Simulation summary

crystal & symmetry & functional & estimated photon energy of 5d → 4f emission from trivalent cerium [eV] \\
\hline
orthorhombic Rb$_2$SrBr$_4$ & Pbam, No. 55 & an estimate of Ce³⁺'s light (r2SCAN+U ΔSCF and a learned potential's force constants, scaled to measurement) & 3.37 \\
triclinic NaGdCl$_4$ & P$\bar{1}$, No. 2 & an estimate of Ce³⁺'s light (r2SCAN+U ΔSCF and a learned potential's force constants, scaled to measurement) & 3.58 \\
tetragonal LaCuOSe & P4/nmm, No. 129 & an estimate of Ce³⁺'s light (r2SCAN+U ΔSCF and a learned potential's force constants, scaled to measurement) & 2.54 \\
cubic Ac$_3$Al$_5$O$_{12}$ & Ia$\bar{3}$d, No. 230 & an estimate of Ce³⁺'s light (r2SCAN+U ΔSCF and a learned potential's force constants, scaled to measurement) & 2.20 \\
Gd3Al5O12 & Ia-3d & an estimate of Ce³⁺'s light (PBEsol ΔSCF and a learned potential's force constants, scaled to measurement) & 2.35 \\
trigonal LaGeBO$_5$ & P3$_1$, No. 144 & an estimate of Ce³⁺'s light (PBEsol ΔSCF and a learned potential's force constants, scaled to measurement) & 3.63 \\
orthorhombic CaY$_2$BeO$_5$ & Pna2$_1$, No. 33 & an estimate of Ce³⁺'s light (PBEsol ΔSCF and a learned potential's force constants, scaled to measurement) & 2.58 \\
calcite CaCO3 & R-3c & an estimate of Ce³⁺'s light (r2SCAN+U ΔSCF and a learned potential's force constants, scaled to measurement) & 3.57 \\
BaSc2O4 & C2/c & an estimate of Ce³⁺'s light (r2SCAN+U ΔSCF and a learned potential's force constants, scaled to measurement) & 2.90 \\
pyrochlore Lu$_2$Sn$_2$O$_7$ & - & an estimate of Ce³⁺'s light (PBEsol ΔSCF and a learned potential's force constants, scaled to measurement) & 2.77 \\
La4Al6O15 & C2/c & an estimate of Ce³⁺'s light (r2SCAN+U ΔSCF and a learned potential's force constants, scaled to measurement) & 3.58 \\
monoclinic TlLaP$_2$S$_6$ & P2$_1$/c, No. 14 & an estimate of Ce³⁺'s light (r2SCAN+U ΔSCF and a learned potential's force constants, scaled to measurement) & 3.15 \\
barylite-1O (BaBe$_2$Si$_2$O$_7$) & - & an estimate of Ce³⁺'s light (r2SCAN+U ΔSCF and a learned potential's force constants, scaled to measurement) & 4.26 \\
orthorhombic LiSrBS$_3$ & Pnma, No. 62 & an estimate of Ce³⁺'s light (r2SCAN+U ΔSCF and a learned potential's force constants, scaled to measurement) & 2.54 \\
monoclinic LiYI$_4$ & P2/m, No. 10 & an estimate of Ce³⁺'s light (r2SCAN+U ΔSCF and a learned potential's force constants, scaled to measurement) & 2.53 \\
orthorhombic BaLaGaO$_4$ & P2$_1$2$_1$2$_1$, No. 19 & an estimate of Ce³⁺'s light (r2SCAN+U ΔSCF and a learned potential's force constants, scaled to measurement) & 2.88 \\
orthorhombic YAlSiO$_5$ & Pbam, No. 55 & an estimate of Ce³⁺'s light (r2SCAN+U ΔSCF and a learned potential's force constants, scaled to measurement) & 3.07 \\
orthorhombic BaZnGeS$_4$ & I222, No. 23 & an estimate of Ce³⁺'s light (PBEsol ΔSCF and a learned potential's force constants, scaled to measurement) & 3.06 \\
monoclinic Ca$_2$YSbO$_6$ & P2$_1$/c, No. 14 & an estimate of Ce³⁺'s light (r2SCAN+U ΔSCF and a learned potential's force constants, scaled to measurement) & 2.45 \\
monoclinic Tl$_3$GdI$_6$ & C2, No. 5 & an estimate of Ce³⁺'s light (PBEsol ΔSCF and a learned potential's force constants, scaled to measurement) & 3.26 \\
rhombohedral CaMgS$_2$ & R$\bar{3}$m, No. 166 & an estimate of Ce³⁺'s light (r2SCAN+U ΔSCF and a learned potential's force constants, scaled to measurement) & 2.53 \\
orthorhombic BaZn$_2$Si$_2$O$_7$ & Cmcm, No. 63 & an estimate of Ce³⁺'s light (r2SCAN+U ΔSCF and a learned potential's force constants, scaled to measurement) & 3.94 \\
orthorhombic SrLaAlO$_4$ & P2$_1$2$_1$2$_1$, No. 19 & an estimate of Ce³⁺'s light (r2SCAN+U ΔSCF and a learned potential's force constants, scaled to measurement) & 3.15 \\
orthorhombic Gd$_2$OS$_2$ & Pnma, No. 62 & an estimate of Ce³⁺'s light (PBEsol ΔSCF and a learned potential's force constants, scaled to measurement) & 2.37 \\